DFT results

Within PBEsol, cubic CdMg3O4 in Pm-3m (-1% biaxial strain in the (110) plane) (remark: without LO-TO splitting) is found to have a top zone-centre optical mode of 594 cm^-1.
When unstrained Al2O3 (corundum, R-3c) is measured, the highest zone-centre phonon is 751 cm⁻¹ (ceramic, Raman backscattering). Within r2SCAN, rhombohedral Al2O3 in R3m (-0.75% biaxial strain in the (0001) plane) (remark: without LO-TO splitting) is found to have a top zone-centre optical mode of 894 cm^-1.
Within PBE, cubic perovskite NbO3Sr in Pm-3m (remark: without LO-TO splitting) is found to have a top zone-centre optical mode of 579 cm^-1.
KLaNBr in R3m was studied in AM05 (remark: without LO-TO splitting), where its top zone-centre optical mode equals 368 cm^-1.
hexagonal AgInNi in P6_3/mmc was studied in PET-OMat-S (machine-learned potential) (remark: without LO-TO splitting), where its top zone-centre optical mode equals 197 cm^-1.
Within LDA, hexagonal AuMgP in P-62m (remark: without LO-TO splitting) is found to have a top zone-centre optical mode of 329 cm^-1.
Within MACE-MPA-0 (machine-learned potential), AgAl3 in P4/mmm (remark: without LO-TO splitting) is found to have a top zone-centre optical mode of 251 cm^-1.
SnGe3Si2N8 in Pm was studied in PBE (remark: without LO-TO splitting), where its top zone-centre optical mode equals 1001 cm^-1.
Within r2SCAN, NbVN2 in Pmm2 (remark: without LO-TO splitting) is found to have a top zone-centre optical mode of 628 cm^-1.
TiNb3Li4 in Im-3m (-3% biaxial strain in the (111) plane, other dimensions held) was studied in MACE-MPA-0 (machine-learned potential) (remark: without LO-TO splitting), where its top zone-centre optical mode equals 502 cm^-1.
Within Stillinger-Weber (force field), trigonal CdHgSeTe in P3m1 (remark: without LO-TO splitting) is found to have a top zone-centre optical mode of 223 cm^-1.
Within SevenNet-0 (machine-learned potential), monoclinic Al5In in C2/m (remark: doubtful: it relaxed to a cell whose proportions differ from the given one's by over 8%; without LO-TO splitting) is found to have a top zone-centre optical mode of 262 cm^-1.